Mg1 O2 Zn1 (Pm) | PBE+D3(BJ) | volume: 12.0 Å³/atom
monoclinic NaOH (P21/m), +2% biaxial strain in the (001) plane | PBE+D4 | electron effective mass: 0.47 m_e
Cl5 Nb1 (P2_1/c) | PBE+D3(BJ) (remark: without LO-TO splitting) | highest zone-center phonon: 436 cm-1
Al | DFT-PBE | density of states within about 0.2 eV of the Fermi level: 0.385 states/eV per atom | mean Fermi velocity: 14.88 10⁵ m/s
Ag3 Cl4 Li1 (C2/m) | PBE+D3(BJ) (remark: doubtful: the differences between the cells may be largely numerical noise or rounding) | electron effective mass: 0.31 m_e
O8 Si3 Sn1 (P3), at 1.5 GPa | DFT-r2SCAN | volume: 16.8 Å³/atom
As5 Ca2 Mn6 (I4/mmm) | DFT-PBE | volume: 17.1 Å³/atom
Nb1 Si8 Ta1 Ti2 (Cm), +1% uniaxial deformation along [001] | DFT-PBEsol | density of states within about 0.4 eV of the Fermi level: 0.409 states/eV per atom | energy relative to the unstrained cell: 0.675 meV/atom | uniaxial stress, positive in tension: 1.628 GPa
α-quartz SiO2 (P3_121), at 20 GPa | non-SCC DFTB (tight binding) | volume: 9.3 Å³/atom [expt.: SiO2 (P3221) at ambient pressure: volume 12.54 Å³/atom (diffraction)]
Ca2 Hf1 O6 Pb1 (P4/mmm) | DFT-PBEsol | density: 6.651 g/cm³ | mean distance to the nearest neighbour: 2.210 Å | lattice constant a: 4.128 Å | lattice constant c: 8.231 Å | mean distance from the Hf site to its 6 nearest neighbours: 2.045 Å
Au1 Cu1 Pd1 Sn1 (P3m1) | SevenNet-l3i5 (machine-learned potential) | lowest optical phonon at the zone centre (negative if imaginary): 70.48 cm⁻¹
Ge1 Si3 Ti3 Zr1 (Pm) | DFT-PBEsol | density: 5.242 g/cm³ | mean distance to the nearest neighbour: 2.509 Å | lattice constant a: 5.092 Å | lattice constant b: 3.641 Å | lattice constant c: 7.147 Å | β of the conventional cell: 110.5 °
GeSiO4 (P321) | rigid-ion Morse (force field) | volume: 18.2 Å³/atom
Ti2MoPt (Fm-3m) | rev-vdW-DF2 | volume: 15.3 Å³/atom
LuY2Ni3Sb3 (P3m1), +2% uniaxial strain along [11-20] | DFT-PBE | energy relative to the unstrained cell: 3.400 meV/atom | uniaxial stress, positive in tension: 2.607 GPa
Al1 N4 Sc3 (Pm), lattice parameters set to In3AlN4 values | r²SCAN+D3(BJ) (remark: doubtful) | hole mass (harmonic mean over directions): 2.474 m_e
Cu2 Pd1 Sn1 (Fm-3m) | DFT-PBEsol | volume: 14.5 Å³/atom
Ge1 Si1 V1 Zr1 (Pmm2) | DFT-PBEsol | lattice constant a: 3.495 Å | lattice constant b: 3.928 Å | lattice constant c: 4.647 Å | density: 6.322 g/cm³ | mean distance to the nearest neighbour: 2.646 Å | shortest distance from Ge to its first shell of neighbours: 2.642 Å
6H-SiC (P6_3mc), initial symmetry P63mc | GFN1-xTB (tight binding) | energy relative to the P3m1 structure: -3.73 meV/atom
Ca3 Mn1 Re1 Se7 (I4mm) | DFT-PBEsol | magnetic moment: 0.34 μB/atom
LuTlPI (R3m) | PBE+D3(BJ) | lattice constant a: 4.043 Å | lattice constant c: 25.42 Å | density: 7.439 g/cm³ | mean distance to the nearest neighbour: 2.859 Å | shortest distance from Lu to its first shell of neighbours: 2.668 Å | longest distance from Lu to its first shell of neighbours: 2.668 Å
As1 In2 P1 (P3m1), -1.5% uniaxial deformation along [0001] | HSE06@PBE | calculated band gap: 0.89 eV
Hf1 N3 Ti1 V1 (P3m1) | r²SCAN+rVV10 | density of states within about 0.4 eV of the Fermi level: 0.510 states/eV per atom
Cd2 O7 Sb2 (Fd-3m), under biaxial strain of -2% in the (001) plane | HSE06@PBE | calculated band gap: 1.99 eV
In2 N7 Sc5 (R-3m) | PET-OMat-S (machine-learned potential) | shear modulus (Hill average): 125.1 GPa | Young's modulus (Hill average): 306.4 GPa | elastic constant C11: 370.7 GPa | elastic constant C12: 100.2 GPa | elastic constant C13: 88.16 GPa | elastic constant C33: 376.1 GPa
Te1 Zn1 (P6_3mc), at 2 GPa | GLLB-SC | calculated band gap: 2.34 eV [expt.: Te1 Zn1 (phase not stated) at ambient pressure: band gap 2.25 eV (direct, mainly room-temperature values)]
Pd3 Pt5 Si8 (Pm) | DFT-PBEsol | shortest distance from Pd to its first shell of neighbours: 2.422 Å | longest distance from Pd to its first shell of neighbours: 2.897 Å
O3 Ti1 Y1 (Pm-3m) | DFT-PBE | volume: 11.7 Å³/atom [expt.: O3 Ti1 Y1 (Pnma): volume 11.55 Å³/atom (293 K, diffraction)]
Al2 Nb1 (Fm-3m) | DFT-PBEsol | volume: 19.8 Å³/atom
C1 Co1 Ni3 Sm1 (P6/mmm) | DFT-PBE | volume: 12.6 Å³/atom
Ba1 C2 (I4/mmm), lattice parameters set to SrC2 values | DFT-PBEsol | lowest optical phonon at the zone centre (negative if imaginary): 59.98 cm⁻¹ | mean electronic relative permittivity: 4.147 | long-wavelength refractive index (mean over directions): 2.037
Ba4 Ca1 O5 (I4/mmm) | WC | calculated band gap: 1.94 eV